Calculated properties

compound & symmetry & system & functional & remark & result & experimental value \\
\hline
tetragonal In7P5As2 & I-4m2 & - & PET-OMAD-S (machine-learned potential) & - & formation energy -0.20 eV per atom & - \\
NiAs-type BaO & P6_3/mmc & -2.4% biaxial strain in the (11-20) plane, other dimensions held & r²SCAN+rVV10 & - & energy relative to the unstrained cell 15.20 meV/atom; mean in-plane stress, positive in tension -4.912 GPa & - \\
rhombohedral Hf2Co3Fe & R-3m & - & SevenNet-l3i5 (machine-learned potential) & - & lowest optical phonon at the zone centre (negative if imaginary) 100.5 cm⁻¹ & - \\
B19 MoRh & - & +2% biaxial strain in the (100) plane, other dimensions held & DFT-PBEsol & - & density of states within about 0.2 eV of the Fermi level 0.849 states/eV per atom; mean Fermi velocity 4.691 10⁵ m/s; energy relative to the unstrained cell 22.28 meV/atom; mean in-plane stress, positive in tension 12.15 GPa & - \\
rhombohedral Sc4PtNi2Sn & R-3m & on the lattice of Sc4PtNi2Ga & MACE-MPA-0 (machine-learned potential) & - & shear modulus (Hill average) 26.56 GPa; Young's modulus (Hill average) 74.29 GPa; elastic constant C11 168.9 GPa; elastic constant C12 111.5 GPa; elastic constant C13 90.25 GPa; elastic constant C33 179.1 GPa & - \\
rhombohedral MgSe2 & R-3m & - & DFT-PBEsol & - & calculated band gap 0.00 eV & - \\
rhombohedral Sr3Ta2O8 & R-3m & +1% uniaxial strain along [1-100] & DFT-r2SCAN & doubtful & hole mass (harmonic mean over directions) 2.267 m_e & - \\
tetragonal SrHfPb2O6 & P4mm & - & DFT-HSE06 & - & volume 14.6 Å³ per atom & - \\
trigonal TiMoTaO6 & P-31c & +1.5% uniaxial strain along [11-20] & SevenNet-0 (machine-learned potential) & - & energy relative to the unstrained cell 1.461 meV/atom; uniaxial stress, positive in tension 2.673 GPa & - \\
rhombohedral Ba3Be3As2PH3 & R3 & +2.4% biaxial strain in the (10-10) plane & DFT-HSE06 & - & volume 18.6 Å³ per atom & - \\
tetragonal Pb2ZrTiO6 & P4/mmm & - & DFT-PBEsol & - & lowest optical phonon at the zone centre (negative if imaginary) -208.6 cm⁻¹; mean electronic relative permittivity 7.611; onset of strong absorption (10 per μm) 2.966 eV; reflectance at 589 nm 26.43 %; refractive index at 589 nm 3.116; extinction coefficient at 589 nm 0.009 & PbZr0.5Ti0.5O3 (alloy, P4mm): refractive index 2.54 (film, ellipsometry at 633 nm); PbZr0.5Ti0.5O3 (perovskite, P4mm): electronic permittivity 5.64 (film, spectroscopic ellipsometry) \\
tetragonal HfNbMn2 & P4/mmm & - & DFT-PBEsol & - & volume 14.4 Å³ per atom & - \\
monoclinic C28H22O2S4 & P2_1/c & - & r²SCAN+rVV10 & - & volume 10.5 Å³ per atom & volume 10.96 Å³/atom (173 K, diffraction) \\
trigonal YHBrI & P-3m1 & - & r²SCANh & - & calculated band gap 4.11 eV & - \\
monoclinic Ni5Ge & C2/m & +1% biaxial strain in the (100) plane & DFT-r2SCAN & - & density of states within about 0.2 eV of the Fermi level 0.966 states/eV per atom; spin polarisation near the Fermi level -55.27 %; largest spin moment on one atom 0.455 μB; energy relative to the unstrained cell 2.593 meV/atom; mean in-plane stress, positive in tension 3.625 GPa & - \\
monoclinic PdPtCu2O4 & P2/m & -3% uniaxial strain along [001], other dimensions held & DFT-PBEsol & - & calculated band gap 0.00 eV & - \\